Calculations on α-N$_{4}$Si$_{3}$ with PBE+D3(BJ) yield a calculated E$_{g}$ of 4.7 eV. As measured, it has an optical gap of 5.6 eV (powder, diffuse reflectance edge).
Calculations on L12 Ni$_{3}$Pt (#221) with GGA-PBEsol yield a cell volume per atom of 12 Å³ per atom.
With GGA-PBE, we obtain for cubic perovskite AlO$_{3}$Y (at 15 GPa) a low-frequency dielectric constant of 180. In experiments on AlO3Y (phase not stated) at ambient pressure, the static permittivity is 16 (77 K, at 10 GHz).
With rev-vdW-DF2, we obtain for monoclinic AsGa$_{5}$P$_{2}$Sb$_{2}$ (#8) (remark: doubtful: the gap is so narrow that the bands may be inverted) a directionally averaged hole effective mass (harmonic mean) of 0.061 mₑ.
With r²SCAN, we obtain for B2 LiPd a cell volume per atom of 13 Å³ per atom. In experiments on LiPd (Pm-3m), the volume is 13.19 Å³/atom (diffraction).
Calculations on monoclinic PPb$_{3}$Sb (#3) (P2 order) with GGA-PBEsol yield a formation energy from the elements of 0.2 eV atom⁻¹.
With GGA-PBEsol, we obtain for trigonal InGaN$_{2}$ (indium gallium nitride) (#156) (-0.5% uniaxial strain along [11-20]) a lowest q = 0 optical phonon frequency ν$_{opt}$ (minus sign if imaginary) of 105.1 1/cm.
With GGA-PBE, we obtain for orthorhombic W$_{3}$MoO$_{12}$ (tungsten molybdenum oxide) (#25) (-1.2% uniaxial strain along [010]) (remark: doubtful) a directionally averaged hole effective mass (harmonic mean) of 1.656 mₑ.